lithium hexafluoroplumbate(IV) (Li2PbF6) [P-31m], (11-20) face, film thickness 10.1 Å | HISS | CBM depth below vacuum: 6.89 eV
ZnFe4W [F-43m] | r2SCAN | near-Fermi-level density of states (DOS, window half-width ≈ 0.4 eV): 0.594 states/eV per atom | spin polarization P close to the Fermi level: 17.91 % | maximum local spin moment: 2.350 μB
ordered Mg0.25Zn0.75Pd [P4/mmm], substitutional Pb impurity at the Mg site, with 12.5% lead | mBEEF | near-Fermi-level density of states (DOS, window half-width ≈ 0.4 eV): 0.235 states/eV per atom
In5NP2Sb2 [R3m], (11-20) face, film thickness 4.2 Å | PBEsol | IP: 5.25 eV
Cu2PdPt8 [C2/m], (100) face, film thickness 13.4 Å | HSE06 | E_vac − EF: 5.15 eV
Nb3WV2C6 [Pm], Zr substituting for Nb (site 3 of 3), 1 in 6 | rMS-RPBEl (remark: doubtful: it includes the strain energy of another functional's geometry) | substitution energy E_sub: -0.67 eV
GaAl5N5P [R3] | PET-OMat-S+D3(BJ) (machine-learned potential) | transverse sound velocity vt of the polycrystalline aggregate: 5.106 km/s | Debye temperature from elastic wave velocities: 741.4 K
GaAlLi2TeSe3 [P1] | PBEsol | mh* (harmonic average over directions): 0.458 m_e | enthalpy of mixing ΔH_mix from the Pc end members Li2AlGaTe4 and Li2AlGaSe4: 6.580 meV/atom
Y4CTe2 [C2/m], (001) face, film thickness 21.8 Å | PBEsol | near-Fermi-level density of states (DOS, window half-width ≈ 0.2 eV): 0.654 states/eV per atom
TiTaAl, (10-10) film, about 8 Å thick, with Ga for the outermost Al | mBEEF | near-Fermi-level density of states (DOS, window half-width ≈ 0.2 eV): 0.872 states/eV per atom
HfTaNb [P3m1], (11-20) surface, 11.7 Å film | r2SCAN | average nearest-neighbor distance ⟨dNN⟩: 2.770 Å | distance between the top and bottom atomic planes of the slab: 9.393 Å | minimum nearest-neighbour distance: 2.698 Å
SnPb4Se2Te3 [C2/m], (010) face, film thickness 4.4 Å | HISS | calculated smallest valence-to-conduction band gap at the same k-point: 1.906 eV
AgP3O8 [C2/m] | HISS | electron band mass: 0.64 m_e
Co3Ru2, slab cut parallel to the (001) plane, approximately 13 Å thick, {110} in cubic notation, with iridium replacing the outermost ruthenium | r2SCAN | near-Fermi-level density of states (DOS, window half-width ≈ 0.2 eV): 0.994 states/eV per atom | spin polarization P close to the Fermi level: -39.34 % | maximum local spin moment: 2.060 μB
In2GaP2As [P-3m1], (11-20) surface, 9.5 Å film | HSEsol | near-Fermi-level density of states (DOS, window half-width ≈ 0.2 eV): 0.233 states/eV per atom
Fe5Ge3 [Im-3m] | TM (remark: doubtful: it includes the strain energy of another functional's geometry) | E_form: -0.15 eV per atom
ZrS2Br2, two-dimensional (2D) nanosheet | r2SCAN | IP: 6.44 eV
InYSe3 [R3c], neutral Se vacancy, pure-element reservoirs, 30-atom supercell | PET-OMat-S+D3(BJ) (machine-learned potential) | defect formation enthalpy ΔHf: 1.97 eV
M-type yttrium orthotantalate | r2SCAN | calculated largest gap near EF: 4.654 eV | calculated ε(lowest unoccupied) − ε(highest occupied): 4.654 eV; vs lab value: band gap = 5.0 eV (transmittance)
Zn3AgRh2 [P4/mmm], neutral Ag antisite on the Zn site (next to 4 Ag, 4 Rh and 6 Zn), pure-element reservoirs, 24-atom supercell | r2SCAN | defect formation enthalpy ΔHf: 1.21 eV
TiAuZn2 [Fm-3m], neutral Zn vacancy, 32-atom cell, from the pure elements | SevenNet-0 (machine-learned potential) | defect formation enthalpy ΔHf: -0.68 eV
Y2BiO2 [I4/mmm], Er substituting for Y, 1 in 10 | PET-OMat-S (machine-learned potential) | substitution energy E_sub: -0.03 eV
TiMn2S6 [P-3m1] | LDA (remark: doubtful: the moment doesn't fit the electron count, so bands are partly filled on this k-mesh) | maximum local spin moment: 3.228 μB
AlBa2Te4 [P21/m], neutral Al vacancy, supercell size: 28 atoms | PBEsol (remark: doubtful) | near-Fermi-level density of states (DOS, window half-width ≈ 0.4 eV): 0.615 states/eV per atom
Ni6Pd2Fe [C2/m], (001) face, film thickness 10.8 Å | HSE06 | calculated energy gap: 0.00 eV
GaCuTeS [Cc] | mBJ | mh* (harmonic average over directions): 0.429 m_e
IrPbNaH6 [F-43m], substitutional Sb impurity at the Pb site, 1-in-4 replacement | AM05 | calculated largest gap near EF: 1.130 eV | calculated ε(lowest unoccupied) − ε(highest occupied): 0.000 eV
Ti6CN2O3 [C2/m], (100) face, film thickness 19.1 Å | HSE12 (remark: doubtful: it includes the strain energy of another functional's geometry) | γ_surf: 1.52 J m-2
Zn3Zr2 [Fdd2], (100) face, film thickness 4.6 Å | PBEsol | γ_surf: 1.68 J m-2
SnHgCu2S4 [I-42m], substitutional Pt impurity at the Sn site, 1-in-5 replacement | rMS-RPBEl (remark: doubtful: it includes the strain energy of another functional's geometry) | substitution energy E_sub: 1.67 eV
WRb2ClBr5 [I4mm], neutral Br vacancy (site 1 of 2), supercell size: 36 atoms | WC (remark: doubtful: a missing or small moment may come from starting with too little spin, or none) | near-Fermi-level density of states (DOS, window half-width ≈ 0.4 eV): 0.849 states/eV per atom
Ga5FeU [P4/mmm], neutral Ga vacancy (12-fold site), supercell size: 28 atoms | vdW-DF2 | near-Fermi-level density of states (DOS, window half-width ≈ 0.4 eV): 0.953 states/eV per atom | spin polarization P close to the Fermi level: 23.22 % | total spin magnetic moment of the cell: 6.008 μB | maximum local spin moment: 1.623 μB